Simulation summary

compound  space group  case  observed  functional  remark  result
Y2Ni2Te  P-6m2, hexagonal  +1% biaxial strain in the (0001) plane  -  HSEsol+SOC  -  electronic density of states near the Fermi level (within about 0.2 eV) 0.668 states/eV per atom; E_strained − E_unstrained 1.133 meV per atom; direction-averaged in-plane stress σ_ip (positive for tension) 1.285 GPa
InGa3BSb5  R3m, rhombohedral  -  -  PBEsol  -  electronic density of states near the Fermi level (within about 0.2 eV) 0.073 states/eV per atom
Ti6CSb  R-3, rhombohedral  -  -  PBEsol  -  electronic density of states near the Fermi level (within about 0.2 eV) 0.710 states/eV per atom; G_VRH 73.90 GPa; VRH Young's modulus 186.8 GPa; elastic stiffness constant C11 230.1 GPa; elastic stiffness constant C12 65.96 GPa; elastic stiffness constant C13 90.00 GPa
La2Cu2GeZn  P-6m2, hexagonal  -  -  vdW-DF  -  electronic density of states near the Fermi level (within about 0.2 eV) 0.912 states/eV per atom
RhCuTe4  P2/m, monoclinic  +1.6% uniaxial strain along [100], other dimensions held  -  rev-vdW-DF2  -  electronic density of states near the Fermi level (within about 0.2 eV) 0.306 states/eV per atom
ZrV3B4  Pmm2, orthorhombic  -  -  GAM  -  electronic density of states near the Fermi level (within about 0.2 eV) 0.319 states/eV per atom
TaZrCrRu  P4mm, tetragonal  -  -  OFR2  -  electronic density of states near the Fermi level (within about 0.2 eV) 0.593 states/eV per atom; average band velocity magnitude at E_F 4.429 10⁵ m/s; spin polarisation near the Fermi level -40.90 %; largest single-site spin moment (m_max) 0.863 μ_B
Lu4C2SSe  P-6m2, hexagonal  on the lattice of Sc4C2SSe  -  HSE06  -  electronic density of states near the Fermi level (within about 0.2 eV) 0.033 states/eV per atom
L21 VNi2Ga  -  -  -  N12  -  electronic density of states near the Fermi level (within about 0.2 eV) 0.865 states/eV per atom; average band velocity magnitude at E_F 2.261 10⁵ m/s
ZrRu2Sn  Fm-3m  +0.5% biaxial strain in the (001) plane  -  LDA  -  electronic density of states near the Fermi level (within about 0.2 eV) 0.120 states/eV per atom
TiNbCo4Al2  Pmm2, orthorhombic  -  -  LAK  doubtful: the average over energy may be far from the value at the Fermi level itself, and can even change the other way  electronic density of states near the Fermi level (within about 0.2 eV) 0.788 states/eV per atom
SrSi  R-3m, rhombohedral  on the lattice of SrAl  -  BEEF-vdW  -  electronic density of states near the Fermi level (within about 0.2 eV) 0.628 states/eV per atom; average band velocity magnitude at E_F 5.189 10⁵ m/s
D03 Fe3Ge  -  +2.4% uniaxial strain along [111], other dimensions held  unstrained Fe3Ge (Pm-3m): ordered moment = 2.2 μB (for Fe, by magnetisation measurements)  r2SCAN  -  electronic density of states near the Fermi level (within about 0.2 eV) 0.840 states/eV per atom; average band velocity magnitude at E_F 3.329 10⁵ m/s; spin polarisation near the Fermi level -55.13 %; largest single-site spin moment (m_max) 2.730 μ_B; E_strained − E_unstrained 5.586 meV per atom; applied uniaxial stress (σ > 0 for tension) 5.795 GPa
Nb2Mo3N5  P-6m2, hexagonal  -  -  optB88-vdW  -  electronic density of states near the Fermi level (within about 0.2 eV) 0.399 states/eV per atom
HfV3N2  Amm2  on the lattice of HfZr3N2  -  LDA  -  electronic density of states near the Fermi level (within about 0.2 eV) 1.158 states/eV per atom; spin polarisation near the Fermi level 4.65 %; largest single-site spin moment (m_max) 0.825 μ_B
Hf4GaSi  I422  -  -  LDA  -  electronic density of states near the Fermi level (within about 0.2 eV) 0.673 states/eV per atom
MoHfTaC3  Imm2, orthorhombic  -  -  HSE06  -  electronic density of states near the Fermi level (within about 0.2 eV) 0.315 states/eV per atom
YMgAl  P-62m  -  -  r2SCAN  -  electronic density of states near the Fermi level (within about 0.2 eV) 0.521 states/eV per atom
Ti2Rh2Co3Ni  Fmmm, orthorhombic  +2.4% uniaxial strain along [001], other dimensions held  -  WC  -  electronic density of states near the Fermi level (within about 0.2 eV) 1.196 states/eV per atom
In4PSb3  R3m, rhombohedral  -  -  r2SCAN  -  electronic density of states near the Fermi level (within about 0.2 eV) 0.037 states/eV per atom
PtAg2In  I-4m2, tetragonal  -  -  LDA  doubtful: it relaxed to a cell whose proportions differ from the given one's by over 8%  electronic density of states near the Fermi level (within about 0.2 eV) 0.348 states/eV per atom; average band velocity magnitude at E_F 9.708 10⁵ m/s
WMo2  P-1  +3% biaxial strain in the (010) plane, other dimensions held  -  MVS  -  electronic density of states near the Fermi level (within about 0.2 eV) 0.527 states/eV per atom
Mn3Co  P63/mmc, hexagonal  -  -  PBEsol  -  electronic density of states near the Fermi level (within about 0.2 eV) 1.136 states/eV per atom
Ni2AuGa  P4/mmm, tetragonal  +2.4% biaxial strain in the (001) plane  -  HSE06  -  electronic density of states near the Fermi level (within about 0.2 eV) 0.180 states/eV per atom; average band velocity magnitude at E_F 5.198 10⁵ m/s; E_strained − E_unstrained 7.898 meV per atom; direction-averaged in-plane stress σ_ip (positive for tension) 3.663 GPa